DFT results

DFT (r2SCAN) gives Al$_{2}$Cu$_{6}$CoAg$_{3}$ (space group Cm) a formation energy of 0.0 eV per atom.
hybrid DFT (HSE06) gives SnMg$_{2}$Te$_{3}$ (space group P$\bar{3}$m1) a formation energy of -0.7 eV per atom.
DFT (r2SCAN) gives MnLiKCl$_{6}$ (space group P312) a formation energy of -1.6 eV per atom.
hybrid DFT (HSE06) predicts that Cu$_{2}$ZrK$_{2}$S$_{4}$ (space group C2/m) has a formation energy of -1.2 eV per atom.
HSE06+D3(BJ) gives Zr$_{3}$Se$_{2}$Te$_{4}$ (space group P$\bar{3}$m1) a formation energy of -1.2 eV per atom.
DFT-PBEsol predicts that Al$_{2}$Ga$_{3}$Hf$_{3}$ (space group Pmmm) has a formation energy of -0.4 eV per atom.
DFT (LDA) predicts that IrCoCu2Al6 (space group P3m1) (remark: doubtful: it includes the strain energy of another functional's geometry) has a formation energy of -0.5 eV per atom.
MACE-MPA-0 (machine-learned potential) predicts that ZrMoN2 (space group R-3m) has a formation energy of -0.9 eV per atom.
DFT-PBEsol predicts that WAgCoCu (space group F-43m) has a formation energy of 0.6 eV per atom.
WC predicts that Ir$_{2}$SrSi$_{2}$ (space group I4/mmm) has a formation energy of -0.9 eV per atom.
DFT (r2SCAN) gives Ta$_{2}$O$_{5}$ (space group Cmmm) a formation energy of -3.1 eV per atom. Measurements on Ta2O5 (phase not stated) find a formation enthalpy of -2040 kJ/mol (298 K).
hybrid DFT (HSE06) predicts that Ga$_{2}$Hf$_{7}$O$_{6}$ (space group C2/m) (remark: doubtful: it includes the strain energy of another functional's geometry) has a formation energy of -2.2 eV per atom.
RPA@r2SCAN gives InNi$_{2}$PdSb (space group P3m1) a formation energy of -0.3 eV per atom.
DFT (LDA) predicts that In$_{2}$Au$_{3}$Co (space group Cm) (remark: doubtful: it includes the strain energy of another functional's geometry) has a formation energy of 0.0 eV per atom.
SevenNet-l3i5 (machine-learned potential) predicts that Ni$_{2}$PtFeSi$_{5}$ (space group Imm2) has a formation energy of -0.4 eV per atom.
r2SCAN+D3(BJ) gives AlGaN2 (space group P3m1) (P3m1 order with 38% unlike pairs) (remark: doubtful: it includes the strain energy of another functional's geometry) a formation energy of -1.2 eV per atom.
DFT-PBEsol gives Cd$_{2}$SnS$_{2}$Se (space group I4mm) a formation energy of -0.5 eV per atom.
r2SCAN-L gives IrMn$_{5}$ (space group Amm2) (remark: doubtful: it includes the strain energy of another functional's geometry) a formation energy of 0.0 eV per atom.
DFT (r2SCAN) predicts that Sn$_{2}$Ag$_{2}$Ca (space group I4/mmm) (remark: doubtful: it includes the strain energy of another functional's geometry) has a formation energy of -0.3 eV per atom.
DFT-PBEsol predicts that HfCs$_{2}$ClBr$_{5}$ (space group I4mm) has a formation energy of -1.9 eV per atom.
AM05 predicts that ZnPt$_{2}$CaGe (space group P4/nmm) has a formation energy of -0.7 eV per atom.
DFT-PBEsol gives ZrNbTa2Ge2 (space group P4mm) a formation energy of -0.5 eV per atom.
r2SCAN+D3(BJ) predicts that ThNF (space group R$\bar{3}$m) has a formation energy of -3.2 eV per atom.
DFT (r2SCAN) gives MnAu6Ag2 (space group C2/m) a formation energy of -0.1 eV per atom.
DFT (LDA) gives Ir3Si (space group Fm-3m) (remark: doubtful: it includes the strain energy of another functional's geometry) a formation energy of 0.3 eV per atom. Measurements on Ir3Si (I4/mcm) find a formation enthalpy of -36.7 kcal/mol (298 K).
SevenNet-0 (machine-learned potential) predicts that Be3HgZn3Se7 (space group R3m) has a formation energy of -0.6 eV per atom.
SevenNet-0 (machine-learned potential) predicts that Zn$_{3}$Hg$_{3}$Se$_{5}$Te (space group P3m1) has a formation energy of -0.4 eV per atom.
DFT-PBEsol gives In$_{4}$BP$_{4}$Sb (space group Imm2) a formation energy of 0.1 eV per atom.
RPA@PBEsol predicts that AgNi$_{3}$ (space group Pmm2) (remark: doubtful: it includes the strain energy of another functional's geometry) has a formation energy of 0.2 eV per atom.
DFT-PBEsol gives ScAs (space group P63/mmc) a formation energy of -1.3 eV per atom. Experimentally, ScAs (Fm-3m) has a formation enthalpy of -268 kJ/mol (298 K, thermochemical tables).
BEEF-vdW predicts that PbSnPt$_{10}$ (space group Pmmm) has a formation energy of -0.1 eV per atom.
DFT (LDA) predicts that NiPtCo$_{2}$Si$_{2}$ (space group P$\bar{4}$m2) has a formation energy of -0.5 eV per atom.